DFT results

AMSET without the carriers' screening of phonons (r2SCAN's bands fitted to HSE06's, with spin-orbit coupling) gives chalcopyrite cadmium tin phosphide a hole mobility at 900 K (AMSET) of 35 cm²/(V s), an AMSET-calculated p-type power factor maximized over carrier concentration at 900 K of 50.9 μW/(cm K²), a Seebeck coefficient calculated with AMSET at 900 K and a hole concentration of 10¹⁹ cm⁻³ of 477 uV/K, a peak p-type ZT at 900 K with an assumed lattice thermal conductivity of 1.73, an AMSET hole mobility along the second-best axis at 900 K of 35 cm²/(V s) and an inverse hole lifetime due to polar phonons in the impurity-free crystal at 900 K of 79.7 per ps.
r2SCAN predicts that MoP (space group P-6m2) has a rigidity modulus of 146 GPa and a Young's modulus of 362 GPa.
HSE06 predicts that Ba$_2$Si$_5$N$_8$ (space group Pmn2$_1$, no. 31) has a theoretical minimum direct band gap of 4.13 eV and a theoretical band gap including spin-orbit coupling of 4.13 eV. In the lab, Ba2Si5N8 (Pmn21) shows a band gap of 4.43 eV (orthorhombic, powder, diffuse reflection spectroscopy) and an optical gap of 4.0 eV (approximate, reflection spectra).
r2SCAN predicts that AgGa$_3$P$_2$Se$_2$(001) surface (space group P-4m2, no. 115) has an ionization potential of 5.10 eV.